Compound  Space group  System  measured  Theory  Remark  Result
Ga5AlAs6  #157  neutral As vacancy (site 1 of 3), cell size N_atoms = 36  -  DFT (r2SCAN)  -  calculated widest gap in the density of states around EF 0.513 eV; calculated gap between the highest occupied and lowest unoccupied levels 0.000 eV
ordered In0.2Ga0.8Sb  #82  Pb dopant on a Ga site, substitution level 1/12  -  hybrid DFT (HSE06)  -  calculated widest gap in the density of states around EF 0.205 eV; calculated gap between the highest occupied and lowest unoccupied levels 0.000 eV
SrFeO6I  #149  -  -  hybrid DFT (HSE06)  not the ground state  calculated widest gap in the density of states around EF 3.049 eV; calculated gap between the highest occupied and lowest unoccupied levels 3.049 eV; largest local spin magnetic moment μ_spin 4.175 μB
Ag2In2SiSe6  #9  Ga dopant on an In site (site 1 of 2), substitution level 1/8  undoped Ag2In2SiSe6 (Cc): band gap = 1.76 eV (100 K, optical absorption edge)  DD-PBE0  -  calculated widest gap in the density of states around EF 1.419 eV; calculated gap between the highest occupied and lowest unoccupied levels 1.419 eV